Relaxed structures from a DFT study of In on C's site in Si2CN4 (Aea2)

They can include metastable forms and reference structures, such as a clean host or a free molecule. Learned potentials proposed many of the starting structures, and made any amorphous part.

A periodic cell (C11InN48Si24, charge +2, net moment 1 μB), relaxed in DD-RSH-CAM with forces of up to 0.23 eV/Å left:
84
Lattice="10.9346 0 0 5.4673 -6.963 -7.2743 5.4673 6.963 -7.2743" pbc="T T T"
C 16.359 0.065 -14.335
N 13.735 -1.048 -12.278
N 19.411 -1.122 -12.071
C 19.181 0.048 -11.989
C 13.678 0.124 -11.913
N 18.956 1.215 -11.879
N 13.558 1.276 -11.725
Si 7.649 -4.07 -9.735
Si 13.132 -4.112 -9.671
Si 10.383 -2.8 -9.687
Si 15.866 -2.817 -9.67
Si 11.387 2.835 -9.693
Si 16.902 2.788 -9.725
Si 8.668 4.187 -9.678
Si 14.12 4.182 -9.677
N 10.703 -1.153 -9.52
N 16.245 -1.191 -9.45
C 10.85 0.03 -9.506
C 16.42 -0.015 -9.471
N 10.994 1.214 -9.456
N 16.593 1.165 -9.449
N 15.622 3.681 -8.968
N 17.088 -3.806 -8.937
N 11.622 -3.731 -8.927
N 8.886 -3.209 -8.918
N 14.366 -3.188 -8.925
N 7.455 3.21 -8.935
N 12.892 3.206 -8.939
N 10.177 3.833 -8.944
Si 6.072 -4.222 -7.253
Si 11.476 -4.089 -7.252
Si 8.747 -2.806 -7.255
Si 14.232 -2.83 -7.255
Si 12.99 2.746 -7.287
Si 7.707 2.77 -7.304
Si 15.685 3.862 -7.319
Si 10.353 4.219 -7.284
N 8.401 -1.164 -7.067
C 8.198 -0.001 -7.059
C 13.62 -0.038 -7.068
N 13.259 1.102 -7.076
N 10.549 5.878 -7.058
In 7.216 6.204 -7.061
N 6.256 -5.9 -6.962
N 11.175 -5.747 -7.023
N 13.986 -1.171 -7.021
N 7.986 1.177 -7.002
N 7.53 -3.718 -6.465
N 12.97 -3.72 -6.497
N 15.712 -3.318 -6.501
N 10.243 -3.157 -6.492
N 6.188 3.215 -6.47
N 11.538 3.253 -6.517
N 14.256 3.632 -6.511
N 8.817 3.84 -6.541
N 5.913 4.737 -6.529
Si 4.916 -2.82 -4.857
Si 8.689 4.206 -4.851
Si 14.177 4.176 -4.867
Si 13.12 -4.112 -4.836
Si 7.657 -4.037 -4.795
Si 10.397 -2.74 -4.828
Si 5.977 2.81 -4.752
Si 11.403 2.892 -4.843
N 5.278 -1.173 -4.687
C 5.489 -0.005 -4.694
N 5.702 1.172 -4.671
N 10.772 -1.109 -4.604
C 10.92 0.075 -4.625
N 11.076 1.258 -4.593
N 6.134 -3.737 -4.07
N 11.604 -3.735 -4.087
N 3.385 -3.105 -4.074
N 8.871 -3.081 -4.073
N 7.471 3.297 -4.057
N 12.903 3.318 -4.095
N 4.707 3.718 -4.063
N 10.181 3.857 -4.089
N 2.617 1.199 -2.45
C 2.7 0.052 -2.256
C 8.197 0.027 -2.173
N 8.001 1.199 -2.246
N 8.402 -1.148 -2.051
N 2.707 -1.131 -1.869

A periodic cell (C11InN48Si24, charge -1), relaxed in DD-RSH-CAM with forces of up to 0.36 eV/Å left:
84
Lattice="10.9346 0 0 5.4673 -6.963 -7.2743 5.4673 6.963 -7.2743" pbc="T T T"
C 16.412 0.024 -14.352
In 21.238 -0.014 -13.803
N 19.047 1.152 -11.975
N 13.823 -1.113 -11.912
C 13.694 0.076 -11.936
N 13.555 1.258 -11.912
C 19.093 -0.039 -11.728
N 19.228 -1.2 -11.535
Si 13.178 -4.145 -9.697
Si 7.717 -4.039 -9.747
Si 10.45 -2.816 -9.727
Si 15.904 -2.774 -9.697
N 10.96 1.208 -9.667
Si 11.436 2.832 -9.745
Si 16.954 2.855 -9.675
Si 14.175 4.109 -9.657
Si 8.74 4.22 -9.71
C 10.916 0.016 -9.607
N 10.865 -1.173 -9.539
N 16.104 -1.104 -9.47
C 16.396 0.048 -9.472
N 16.682 1.206 -9.435
N 11.682 -3.746 -8.93
N 17.181 -3.621 -8.948
N 8.966 -3.15 -8.933
N 14.418 -3.236 -8.937
N 12.943 3.117 -8.944
N 7.508 3.289 -8.938
N 15.676 3.724 -8.887
N 10.241 3.802 -8.95
N 12.793 0.851 -7.368
Si 6.098 -4.085 -7.274
Si 11.5 -4.128 -7.264
Si 14.24 -2.869 -7.27
Si 8.824 -2.723 -7.279
Si 12.987 2.535 -7.299
Si 7.692 2.888 -7.279
Si 10.407 4.173 -7.276
C 13.331 -0.199 -7.208
Si 15.638 3.745 -7.163
N 11.101 -5.758 -7.054
N 6.077 -5.698 -7.063
N 8.596 -1.059 -7.107
C 8.355 0.104 -7.125
N 8.133 1.272 -7.107
N 10.796 5.805 -7.056
N 13.838 -1.258 -7.023
N 13.02 -3.825 -6.513
N 7.566 -3.546 -6.492
N 15.744 -3.16 -6.525
N 10.311 -3.145 -6.498
N 6.192 3.16 -6.502
N 11.588 3.191 -6.521
N 8.891 3.855 -6.518
N 14.348 2.917 -6.406
N 15.084 5.137 -6.368
Si 14.296 4.176 -5.027
Si 7.706 -4.064 -4.876
Si 4.948 -2.789 -4.867
Si 13.168 -4.172 -4.834
Si 10.444 -2.775 -4.822
Si 6.045 2.808 -4.821
Si 11.498 2.881 -4.83
Si 8.749 4.213 -4.843
N 5.241 -1.152 -4.601
N 10.799 -1.137 -4.58
C 5.522 0.004 -4.613
C 10.963 0.05 -4.604
N 5.819 1.155 -4.571
N 11.123 1.229 -4.58
N 11.661 -3.753 -4.074
N 6.199 -3.696 -4.109
N 3.452 -3.199 -4.09
N 8.939 -3.164 -4.058
N 7.55 3.232 -4.083
N 12.994 3.289 -4.126
N 4.79 3.703 -4.08
N 10.255 3.836 -4.096
C 2.774 0.086 -2.282
N 2.617 1.262 -2.304
N 8.348 -1.204 -2.163
N 2.942 -1.102 -2.235
C 8.183 -0.023 -2.216
N 8.03 1.161 -2.202

A periodic cell (C11InN48Si24, charge -2, atomic moments summing to 0.6 μB), relaxed in r2SCAN with forces of up to 0.14 eV/Å left:
84
Lattice="10.9346 0 0 5.4673 -6.963 -7.2743 5.4673 6.963 -7.2743" pbc="T T T"
C 16.366 0.029 -14.323
In 10.714 -0.001 -13.115
N 13.772 -1.156 -11.874
C 13.715 0.052 -11.885
N 18.792 1.139 -11.777
N 13.655 1.256 -11.832
C 19.034 -0.049 -11.619
N 19.268 -1.214 -11.426
Si 7.722 -4.02 -9.793
Si 13.17 -4.175 -9.706
Si 10.451 -2.824 -9.728
Si 15.899 -2.767 -9.7
Si 11.425 2.801 -9.741
Si 16.926 2.899 -9.679
Si 14.148 4.106 -9.66
Si 8.745 4.216 -9.741
C 10.883 0.006 -9.551
N 10.853 1.216 -9.562
N 10.904 -1.198 -9.463
N 16.072 -1.095 -9.426
C 16.353 0.077 -9.44
N 16.61 1.257 -9.391
N 17.181 -3.638 -8.993
N 14.4 -3.237 -8.957
N 12.958 3.032 -8.975
N 7.516 3.278 -8.964
N 10.26 3.84 -8.979
N 11.667 -3.78 -8.941
N 8.952 -3.136 -8.949
N 15.678 3.811 -8.91
N 5.76 -5.895 -7.461
Si 6.052 -4.286 -7.36
Si 11.463 -4.128 -7.27
Si 14.246 -2.942 -7.268
Si 8.756 -2.776 -7.287
N 12.765 0.794 -7.319
Si 13.007 2.491 -7.311
Si 7.689 2.887 -7.299
Si 10.422 4.169 -7.295
C 13.331 -0.26 -7.15
Si 15.633 3.852 -7.171
C 8.272 0.066 -7.099
N 8.154 1.267 -7.105
N 10.952 -5.728 -7.034
N 8.399 -1.132 -7.04
N 10.831 5.789 -7.002
N 13.865 -1.322 -6.939
N 15.761 -3.256 -6.553
N 11.591 3.163 -6.553
N 12.997 -3.89 -6.516
N 7.553 -3.737 -6.536
N 10.288 -3.099 -6.516
N 14.378 2.909 -6.455
N 6.193 3.182 -6.531
N 8.894 3.864 -6.54
N 15.103 5.221 -6.341
Si 14.339 4.227 -5.058
Si 7.707 -4.101 -4.877
Si 4.951 -2.86 -4.904
Si 6.044 2.792 -4.856
Si 8.746 4.188 -4.854
Si 13.118 -4.193 -4.819
Si 10.405 -2.735 -4.832
Si 11.51 2.914 -4.85
C 5.535 -0.044 -4.657
N 5.283 -1.223 -4.627
N 10.754 -1.102 -4.568
C 10.925 0.096 -4.575
N 5.807 1.129 -4.631
N 11.089 1.288 -4.529
N 13.016 3.308 -4.176
N 6.184 -3.78 -4.123
N 11.62 -3.704 -4.081
N 3.44 -3.222 -4.121
N 8.892 -3.12 -4.085
N 7.566 3.172 -4.107
N 4.812 3.693 -4.082
N 10.273 3.891 -4.121
N 2.677 1.291 -2.355
N 2.93 -1.109 -2.261
C 2.787 0.095 -2.321
C 8.109 -0.057 -2.178
N 8.001 1.144 -2.182
N 8.168 -1.262 -2.136
